| Crystal | Symmetry | experiment | Method | Volume [Å³/atom] |
|---|---|---|---|---|
| bcc iron | Im-3m | volume = 11.64 Å³/atom (10 K, diffraction) | DFT (PBE) | 11.3 |
| Be2CrF6 | C2/c | - | r2SCAN+rVV10 | 11.5 |
| cubic Rh₃Zn | Pm-3n | - | DFT (r2SCAN) | 14.2 |
| PrPt3Be | P4mm | - | DFT (PBE) | 17.6 |
| rhombohedral LiMn₂VO₆ | R3 | - | r2SCAN+U | 9.4 |
| cubic ZnAl₇ | Fm-3m | - | DFT (PBEsol) | 15.9 |
| MgNiTc2O6 | R3 | - | r2SCAN+U | 10.6 |
| Na2CdS2 | Ibam | - | DFT (r2SCAN) | 23.7 |
| monoclinic NaInCr₂O₈·2H₂O | C2/m | volume = 11.40 Å³/atom (293 K, diffraction) | DFT (r2SCAN) | 11.3 |
| orthorhombic potassium beryllium phosphate | Pna2₁ | volume = 12.51 Å³/atom (diffraction) | DFT (r2SCAN) | 12.5 |
| tetragonal ordered Hf₁.₅Ti₀.₅Ge | P4₂/mmc | - | DFT (r2SCAN) | 18.5 |
| triclinic Cs₂Al₂O(AsO₄)₂ | P-1 | volume = 17.66 Å³/atom (295 K, diffraction) | hybrid DFT (HSE06) | 18.2 |
| WMn2B2 | Pmc21 | - | DFT (r2SCAN) | 9.9 |
| LaAuAl | P-62m | - | DFT (r2SCAN) | 23.9 |
| orthorhombic LiTaN₂ | Pnma | - | DFT (r2SCAN) | 10.1 |
| hexagonal ThOsC₆ | P6/mmm | - | r2SCAN+rVV10 | 12.1 |